Calculated properties

Ti3NiS6 (space group R-3), -0.8% biaxial strain in the (0001) plane by BEEF-vdW => V/N 17.0 Å³/atom [expt.: unstrained Ti3NiS6 (R-3): volume 16.95 Å³/atom (diffraction)]
Sc3Co4Hg (space group R-3m) by DFT (r2SCAN) => V/N 14.8 Å³/atom
intermetallic AgTl₅ (space group I4/mcm, no. 140) by DFT (r2SCAN) => V/N 28.8 Å³/atom
calcium gold antimonide (CaAuSb) (space group P6₃mc, no. 186) by PET-OMat-S (machine-learned potential) => V/N 25.5 Å³/atom [expt.: CaAuSb (P63/mmc): volume 23.85 Å³/atom (diffraction)]
AuZnInSe3 (space group Cm) by MACE-MPA-0+D3(BJ) (machine-learned potential) => V/N 25.8 Å³/atom
AuAlSe2 (space group I-42d) by DFT (LDA) => V/N 23.3 Å³/atom
ZnGe₃C₂ (space group P3m1, no. 156) by DFT-PBEsol => V/N 15.2 Å³/atom
tantalum niobium carbide (Ta₂Nb₂C₅) (space group Cm, no. 8), -1.2% equibiaxial strain in (001) by DFT-PBEsol => V/N 11.6 Å³/atom
zirconium tungsten sulfide (ZrWS₄) (space group P2/m, no. 10) by vdW-DF-cx => V/N 19.0 Å³/atom
36H-SiC by GFN1-xTB (tight binding) => V/N 11.3 Å³/atom [expt.: volume 10.33 Å³/atom (diffraction)]
intermetallic TiFe₄In (space group F4̄3m, no. 216), +1.6% equibiaxial strain in (111) by DFT-PBEsol (remark: doubtful) => V/N 13.0 Å³/atom
6H-BaRuO₃ by DFT-PBEsol => V/N 12.9 Å³/atom [expt.: BaRuO3 (R-3m): volume 13.78 Å³/atom (diffraction)]
C₂₄H₁₅F₆O₈BiS₈ (space group P1̄, no. 2) by r2SCAN+rVV10 => V/N 11.1 Å³/atom
Mo₂VS₃Se₃ (space group Cm, no. 8) by rev-vdW-DF2 => V/N 18.8 Å³/atom
calcium nickel oxide (CaNi₃O₄) (space group Pm3̄n, no. 223) by OFR2 => V/N 9.8 Å³/atom
TiNb2NiCu6 (space group P4mm) by DFT-PBEsol => V/N 13.0 Å³/atom